Computed values

When Bi₃S₄ (R3̄m) is calculated with r2SCAN+D4, the density is 6.79 g/cm³, the energy above competing phases is 115 meV/atom and the states at Fermi level is 0.32 per eV per atom.
We ran r²SCAN on MnRhGe (Ima2) and found that its density is 8.68 g/cm³, its energy above competing phases is -81 meV/atom, its cohesive energy is 4.71 eV/atom and its states at Fermi level is 0.37 per eV per atom.
When a (100)-oriented La₂Ru₂Tm₃ surface (P1̄) is calculated with r²SCAN, the work function is 2.6 eV.
We ran r²SCAN on ScHBr2 (P63/mmc) and found that its magnetic moment is 0.0 μB/atom.
When a (111)-oriented brannerite-type MgO₆V₂ surface (C2/m) is calculated with r2SCAN+U+rVV10, the surface energy is 1.0 J/m2.
When GdLaO₃ (Pnma) (site: Gd) is calculated with an estimate of Ce³⁺'s light (PBEsol ΔSCF and a learned potential's force constants, scaled to measurement), the estimated energy of Ce³⁺'s 5d-4f emission is 2.46 eV.
When Al₄Ge₃O₁₂ (P2₁2₁2) is calculated with r²SCAN, the magnetic moment is 0.0 μB/atom.
We ran r2SCAN+rVV10 on K₃S₄Ta (Pnma) and found that its volume is 29 Å³/atom. In experiments on it, the volume is 29.71 Å³/atom (293 K, diffraction).
When Pd3Te (I4/mmm) is calculated with r²SCAN, the bulk modulus is 43 GPa.
When a (0001)-oriented Al₇In₅N₇ surface (P3m1) is calculated with RPBE (remark: on the second side of (0001), next to In), the barrier to splitting gaseous H2 in RPBE is 1.71 eV, the transition-state energy for splitting H2 in RPBE is 1.71 eV and the energy of H2's fragments side by side in RPBE is 1.20 eV.
We ran r2SCAN+rVV10 on AsGa₄P₃ (P4̄3m) and found that its shear modulus is 55 GPa and its Young's modulus is 136 GPa.
When AgNiO₂ (Cm) is calculated with r²SCAN, the formation energy is -0.7 eV/atom.
When Hf2GeO5 (P21/c) is calculated with HSE06, the volume is 13 Å³/atom.
We ran r2SCAN, against HSE06's band edges on interstitial H in BaSi3O7 (P21) and found that its defect's donor level, below the conduction-band bottom is 2.09 eV, its defect's acceptor level, above the valence-band top is 4.63 eV, its defect's deepest level, from the nearer band edge is 2.09 eV and its formation energy of interstitial H⁺ at the valence-band top, from H2 gas is -2.71 eV.
We ran r²SCAN on Ca₇HgO₈ (Fm3̄m) and found that its shear modulus is 66 GPa and its Young's modulus is 167 GPa.
We ran r2SCAN0 on Ba16AuZr3O24 (P-1) and found that its formation energy is -2.9 eV/atom.
When K₂Ni₃O₇ (P1̄) is calculated with PBEsol, the calculated least direct gap is 0.64 eV.
We ran r²SCAN on CoIr₃W₂ (P2₁/m) and found that its largest atomic moment is 1.22 μB and its lead of parallel spins over the best other order is -8 meV per magnetic atom.
We ran r2SCAN+U+rVV10 on Cu₇La₁₀O₂₂ (Cmmm) and found that its density is 7.02 g/cm³ and its energy above competing phases is 48 meV/atom.
When La₂OSn (P3₁21) is calculated with HSE06, the calculated least direct gap is 0.16 eV and the calculated band gap with spin-orbit coupling is 0.00 eV.
We ran r2SCANh on Lu12AuTa3O26(O2) (P2) and found that its volume is 13 Å³/atom.
We ran r²SCAN on In₃₁O₃₂Tc (P4mm) and found that its largest atomic moment is 2.06 μB, its magnetisation is 0.00 T and its lead of parallel spins over the best other order is -5 meV per magnetic atom.
We ran r2SCAN+U on Ba₃CaFe₆La₂O₁₆ (P4mm) and found that its bulk modulus is 141 GPa.
We ran r²SCAN on Mg₂Ni₃Si (P4₁32) and found that its bulk modulus is 139 GPa.
When Al₃Co₅ (Cmmm) is calculated with r²SCAN, the largest atomic moment is 2.22 μB, the magnetisation is 0.76 T, the size of the spin polarisation at Fermi level is 83 % and the lead of parallel spins over the best other order is 58 meV per magnetic atom.
When the H interstitial (Hᵢ) in AlGaN₂ (Pna2₁) is calculated with r²SCAN, the change of the cell's net moment with one H atom added is 1 μB.
We ran r²SCAN on Ba₂Bi₂O₅ (P3̄) and found that its volume is 30 Å³/atom.
We ran r²SCAN on GeLaPt (P6₃/mmc) and found that its formation energy is -1.2 eV/atom.
When Bi₂Cr₅O₁₈ (P1) is calculated with r2SCAN+rVV10, the magnetic moment is 0.0 μB/atom.
When H₂SiCO (Pnma) is calculated with r2SCAN+rVV10, the bulk modulus is 29 GPa.
We ran r²SCAN on a (001)-oriented SnTa₃ surface (P4/nmm) (slab: large) and found that its adsorption energy of H by r2SCAN is -0.43 eV.
We ran r²SCAN on a (011)-oriented As₂CuRhY₂ surface (Pmmn) and found that its surface energy is 1.1 J/m2.